First-principles data

At the r2SCAN level, CoSi (Pnma) (remark: without LO-TO splitting) shows a highest zone-center phonon of 469 cm⁻¹. Measurements on CoSi (B20 cubic, P213) find a highest zone-centre phonon of 423.4 cm⁻¹ (single crystal, 40 K, inelastic neutron scattering). At the PET-OMAD-S (machine-learned potential) level, L12 NbRu3 (+1% uniaxial strain along [001]) (remark: without LO-TO splitting) shows a highest zone-center phonon of 214 cm⁻¹. At the PBEsol level, ordered ZnS0.5Te0.5 (P3m1) (+2.4% biaxial strain in the (11-20) plane, other dimensions held) (remark: without LO-TO splitting) shows a highest zone-center phonon of 303 cm⁻¹. At the PBEsol level, AgSc2AsSe2 (I-4m2) (+1% uniaxial strain along [100]) (remark: without LO-TO splitting) shows a highest zone-center phonon of 270 cm⁻¹. At the HSE06 level, BaAu2Sn2 (I4/mmm) (remark: without LO-TO splitting) shows a highest zone-center phonon of 135 cm⁻¹. At the PBEsol level, Cu2ZnPbO4 (C2/m) (remark: without LO-TO splitting) shows a highest zone-center phonon of 636 cm⁻¹. At the rev-vdW-DF2 level, PdSnTe4 (C2/m) (on the lattice of PdSnSe4) (remark: without LO-TO splitting) shows a highest zone-center phonon of 222 cm⁻¹. At the r2SCAN level, VW (Fd-3m) (remark: without LO-TO splitting) shows a highest zone-center phonon of 293 cm⁻¹. At the PBEsol level, SnPtTe4 (P2/m) (remark: without LO-TO splitting) shows a highest zone-center phonon of 172 cm⁻¹. At the LDA level, Ba4SiP (P4/mmm) (remark: without LO-TO splitting) shows a highest zone-center phonon of 228 cm⁻¹. At the PET-OMat-S+D3(BJ) (machine-learned potential) level, Ga3PAs2 (I-4m2) (remark: without LO-TO splitting) shows a highest zone-center phonon of 348 cm⁻¹. At the r2SCAN level, Sc2MnNiAu8 (I4/mmm) (remark: without LO-TO splitting) shows a highest zone-center phonon of 247 cm⁻¹. According to r2SCAN, L12 Fe3Ga (+1% biaxial strain in the (001) plane) (remark: without LO-TO splitting) has a highest zone-center phonon of 311 cm⁻¹. At the HISS level, Ba3Y (P-6m2) (remark: without LO-TO splitting) shows a highest zone-center phonon of 102 cm⁻¹. According to HSE06, PdNiBi (P-62m) (remark: without LO-TO splitting) has a highest zone-center phonon of 238 cm⁻¹. According to PBEsol, Sc3YAl2N6 (P-3m1) (remark: without LO-TO splitting) has a highest zone-center phonon of 700 cm⁻¹. According to PBEsol, Pt2AgGa (P4/mmm) (remark: without LO-TO splitting) has a highest zone-center phonon of 226 cm⁻¹. At the r2SCAN level, ordered Mg0.2Hg0.8Se (I-4m2) (remark: without LO-TO splitting) shows a highest zone-center phonon of 285 cm⁻¹. At the r2SCAN level, Fr2AgScBr2Cl4 (I4/mmm) (remark: without LO-TO splitting) shows a highest zone-center phonon of 279 cm⁻¹. At the PBEsol level, Sr2RuGa (R3m) (-0.75% biaxial strain in the (0001) plane) (remark: without LO-TO splitting) shows a highest zone-center phonon of 260 cm⁻¹. At the LDA level, wurtzite MgTe (P63mc) (-2% uniaxial strain along [11-20]) (remark: without LO-TO splitting) shows a highest zone-center phonon of 272 cm⁻¹. At the SevenNet-l3i5 (machine-learned potential) level, ZrPt2Ni (P4/mmm) (remark: without LO-TO splitting) shows a highest zone-center phonon of 220 cm⁻¹. At the PBEsol level, CuF3 (R-3c) (+2.4% biaxial strain in the (10-10) plane, other dimensions held) (remark: without LO-TO splitting) shows a highest zone-center phonon of 552 cm⁻¹. According to PBEsol, HfWSi2C4 (P3m1) (remark: without LO-TO splitting) has a highest zone-center phonon of 748 cm⁻¹.